{"compound": "Ni4Au", "space_group": "C2/m", "method": "HSEsol", "volume [Å³ per atom]": 12.4}
{"compound": "In3GaS3Se3", "space_group": "R3", "system": "(0001) in-plane biaxial strain of -3%", "method": "r2SCAN meta-GGA", "energy relative to the unstrained cell [meV/atom]": 20.39, "mean in-plane stress, positive in tension [GPa]": -4.862}
{"compound": "TaAl", "space_group": "Immm", "method": "MS2", "density of states within about 0.2 eV of the Fermi level [states/eV per atom]": 0.652, "mean Fermi velocity [10⁵ m/s]": 4.834}
{"compound": "Mg2CdZnO4", "space_group": "I-42m", "method": "r²SCAN+rVV10", "remark": "doubtful: it includes the strain energy of another functional's geometry", "formation energy [eV per atom]": -2.18}
{"compound": "Y3Zr3Sb2As4", "space_group": "P-1", "method": "r2SCAN meta-GGA", "theoretical band gap [eV]": 0.00}
{"compound": "Zn3In2Se6", "space_group": "R3", "method": "PBEsol+D3", "hole mass (harmonic mean over directions) [m_e]": 0.302}
{"compound": "La2YMoO6", "space_group": "P1", "method": "WC", "remark": "not the ground state; doubtful: it includes the strain energy of another functional's geometry", "energy of mixing from Y3MoO6 and La3MoO6 in the R-3 structure [meV/atom]": 10.56}
{"compound": "Nb2Pd", "space_group": "Fmmm", "system": "-1% biaxial strain in the (100) plane", "method": "HSE06 hybrid DFT", "density of states within about 0.2 eV of the Fermi level [states/eV per atom]": 0.548, "mean Fermi velocity [10⁵ m/s]": 6.161, "energy relative to the unstrained cell [meV/atom]": 1.450, "mean in-plane stress, positive in tension [GPa]": -1.522}
{"compound": "Mg3Y", "space_group": "Pm-3m", "method": "HSE12", "lowest optical phonon at the zone centre (negative if imaginary) [cm⁻¹]": 159.7}
{"compound": "Cd4SeTe3", "space_group": "Pm", "method": "r²SCANh", "theoretical smallest direct gap [eV]": 1.443}
{"compound": "VMoSSe3", "space_group": "P3m1", "system": "keeping the NbMoSSe3 lattice", "method": "HSE06+D3(BJ)", "remark": "doubtful", "theoretical band gap [eV]": 0.29}
{"compound": "MgMn3SeSTe2", "space_group": "Pm", "method": "HSE06 hybrid DFT", "remark": "not the ground state", "theoretical band gap [eV]": 1.61}
{"compound": "TaW4Mo", "space_group": "P-3m1", "method": "HSE06 hybrid DFT", "volume [Å³ per atom]": 16.0}
{"compound": "RhPdZnAl", "space_group": "P4mm", "system": "at 6 gigapascals", "method": "N12", "lowest optical phonon at the zone centre (negative if imaginary) [cm⁻¹]": 126.9}
{"compound": "MoTiSe4", "space_group": "P-6m2", "method": "r²SCAN+rVV10", "density [g/cm³]": 5.940, "mean distance to the nearest neighbour [Å]": 2.544, "lattice constant a [Å]": 3.390, "lattice constant c [Å]": 12.91, "mean distance from the Ti site to its 6 nearest neighbours [Å]": 2.543}
{"compound": "ZnPb3S2Se2", "space_group": "Pmm2", "method": "HSE06 hybrid DFT", "formation energy [eV per atom]": -0.53}
{"compound": "Pb2BeSSe2", "space_group": "Imm2", "method": "DFT (PBEsol)", "lowest optical phonon at the zone centre (negative if imaginary) [cm⁻¹]": -262.6}
{"compound": "Cr2Mn3Al", "space_group": "P4/mmm", "system": "(001) in-plane biaxial strain of -1.5%", "method": "HSEsol", "theoretical band gap [eV]": 0.00}
{"compound": "Ni3In", "space_group": "Pm-3m", "system": "+2.4% strain applied along the [001] axis", "method": "HSE06 hybrid DFT", "magnetic moment [μB per atom]": 0.35}
{"compound": "MoCo5", "space_group": "Cmmm", "method": "MACE-MPA-0 (machine-learned potential)", "remark": "without LO-TO splitting", "highest zone-center phonon [cm⁻¹]": 216}
{"compound": "Nb3W3Ge2Si", "space_group": "P-62m", "method": "r2SCAN meta-GGA", "remark": "without LO-TO splitting", "highest zone-center phonon [cm⁻¹]": 479}
{"compound": "cesium calcium iodide (CsCaI3)", "space_group": "Cmcm", "method": "HSE06 hybrid DFT", "theoretical band gap [eV]": 4.61}
{"compound": "Ba2IrCu", "space_group": "Amm2", "method": "MACE-MPA-0 (machine-learned potential)", "shear modulus (Hill average) [GPa]": 17.77, "Young's modulus (Hill average) [GPa]": 45.87, "Poisson's ratio (Hill average)": 0.290, "longitudinal speed of sound in a polycrystal [km/s]": 2.886, "transverse speed of sound in a polycrystal [km/s]": 1.568, "elastic Debye temperature [K]": 166.8}
{"compound": "two-layer pseudowollastonite (calcium metasilicate)", "system": "(001) in-plane biaxial strain of +2%", "method": "GW (G₀W₀@r²SCAN)", "theoretical smallest direct gap [eV]": 7.419}
{"compound": "Ba6ZrSe6S2", "space_group": "I4/mmm", "method": "r2SCAN meta-GGA", "remark": "doubtful", "hole mass (harmonic mean over directions) [m_e]": 0.751}
{"compound": "PtCu2Al", "space_group": "I-4m2", "system": "keeping the PtNi2Al lattice", "method": "DFT (PBEsol)", "lowest optical phonon at the zone centre (negative if imaginary) [cm⁻¹]": 128.3}
{"compound": "YNiHgGe2", "space_group": "I-4m2", "method": "HISS", "volume [Å³ per atom]": 18.3}
{"compound": "tetragonal zinc diphosphide", "system": "shear strain of +1.5% between the [001] and [100] directions", "expt.": "unstrained ZnP2 (P43212): smallest direct gap = 2.46 eV (at an unstated temperature)", "method": "HSE06 hybrid DFT", "theoretical smallest direct gap [eV]": 2.327}
{"compound": "BaCuSb", "space_group": "P-6m2", "method": "r2SCAN meta-GGA", "remark": "without LO-TO splitting", "highest zone-center phonon [cm⁻¹]": 166}
{"compound": "RbFeTe2", "space_group": "C2/c", "method": "HSE06 hybrid DFT", "density [g/cm³]": 4.354, "mean distance to the nearest neighbour [Å]": 2.886, "lattice constant a [Å]": 8.096, "lattice constant b [Å]": 13.06, "lattice constant c [Å]": 6.224, "β of the conventional cell [°]": 113.2}
{"compound": "CuFe2IO6", "space_group": "R3", "method": "r2SCAN meta-GGA", "lowest optical phonon at the zone centre (negative if imaginary) [cm⁻¹]": -28.41}
{"compound": "NaLa2TaO6", "space_group": "P21/c", "system": "-2.4% biaxial strain in the (010) plane, other dimensions held", "method": "r2SCAN meta-GGA", "energy relative to the unstrained cell [meV/atom]": 13.54, "mean in-plane stress, positive in tension [GPa]": -6.981}